First-principles data

Q: What does HSE06@PBE give for Ga2AlSb3 (P3m1)?
A: The calculated minimum direct energy gap is 0.907 eV.

Task: estimate the HSE06 result for NbTaY$_2$O$_8$ (No. 5) (+1.5% uniaxial strain along [001], other dimensions held).
Answer: calculated minimum direct energy gap 5.495 eV

Task: estimate the rSCAN result for Hf2SSe3 (P3m1).
Answer: calculated minimum direct energy gap 1.524 eV
Experiment gives Hf2SSe3 (alloy, P-3m1) a band gap of 1.35 eV (300 K, optical absorption edge).

Task: estimate the PBE0@PBE result for K$_2$Te (No. 225) (+1% biaxial strain in the (110) plane, other dimensions held).
Answer: calculated minimum direct energy gap 3.510 eV

Q: What does LDA give for ZnMgSSe (No. 156)?
A: The calculated minimum direct energy gap is 1.954 eV.

Q: What does HSE06@PBE give for YAlO3 (R32)?
A: The calculated minimum direct energy gap is 6.022 eV.

Q: What does HSE06@PBE give for WSSe (No. 164) (-1.5% biaxial strain in the (0001) plane)?
A: The calculated minimum direct energy gap is 2.480 eV.
When WSSe (alloy, P63/mmc) is measured, the optical gap is 1.77 eV (1 layer, micro-photoluminescence peak).

Q: What does PBE0 give for Ti$_2$ZrCa$_3$O$_9$ (No. 123)?
A: The calculated minimum direct energy gap is 4.154 eV.

Q: What does GW (G0W0@PBE) give for LiNaSe (No. 216) (-1.5% biaxial strain in the (001) plane)?
A: The calculated minimum direct energy gap is 4.143 eV.

Q: What does LDA give for PbAg$_2$SbI (No. 156)?
A: The calculated minimum direct energy gap is 0.607 eV.

Task: estimate the PBE result for La2ScInO6 (P4/mmm).
Answer: calculated minimum direct energy gap 2.646 eV

Q: What does PBEsol give for PbCsF$_3$ (No. 221) (on the lattice of CsCaF3)?
A: The calculated minimum direct energy gap is 1.449 eV.

Q: What does r2SCAN give for PbB2SiO6 (R-3) (on the lattice of PbB2GeO6)?
A: The calculated minimum direct energy gap is 5.047 eV.

Task: estimate the HSE06@PBE result for SnHfO$_4$ (No. 115).
Answer: calculated minimum direct energy gap 3.400 eV

Task: estimate the LAK result for Pb$_2$SnS$_3$ (No. 71) (+1.5% biaxial strain in the (001) plane).
Answer: calculated minimum direct energy gap 0.819 eV

Q: What does HSE06@PBE give for a two-dimensional (2D) nanosheet of Sn$_2$CO$_2$?
A: The calculated minimum direct energy gap is 2.126 eV.

Q: What does r2SCAN give for GaIn$_3$Te$_2$Se$_2$ (No. 5) (-1.6% uniaxial strain along [001])?
A: The calculated minimum direct energy gap is 0.559 eV.

Task: estimate the MS2 result for SnGeSTe (No. 160).
Answer: calculated minimum direct energy gap 0.199 eV

Q: What does HSE03 give for orthorhombic perovskite TiBaO$_3$?
A: The calculated minimum direct energy gap is 4.074 eV.
Measurements on TiBaO3 (tetragonal, P4mm) find a smallest direct gap of 3.13 eV (single crystal, 298 K, from k^2 extrapolation, optical absorption edge).

Q: What does HSEsol give for Ga2S3 (R-3c)?
A: The calculated minimum direct energy gap is 1.347 eV.
As measured, Ga2S3 (Cc) has a band gap of 3.2 eV.

Q: What does HSE06 give for AlBiO$_3$ (No. 167)?
A: The calculated minimum direct energy gap is 3.666 eV.

Task: estimate the TPSS result for chalcopyrite AgInS2 (I-42d).
Answer: calculated minimum direct energy gap 0.549 eV
As measured, it has a band gap of 1.87 eV (tetragonal chalcopyrite).

Task: estimate the PBE0@PBE result for Zn$_2$CdMgS$_4$ (No. 156) (+1.5% uniaxial strain along [11-20]).
Answer: calculated minimum direct energy gap 3.276 eV

Q: What does r2SCAN give for cubic TiO$_2$ (No. 225)?
A: The calculated minimum direct energy gap is 2.164 eV.
Measurements on TiO2 (anatase, I41/amd) find a smallest direct gap of 3.5 eV.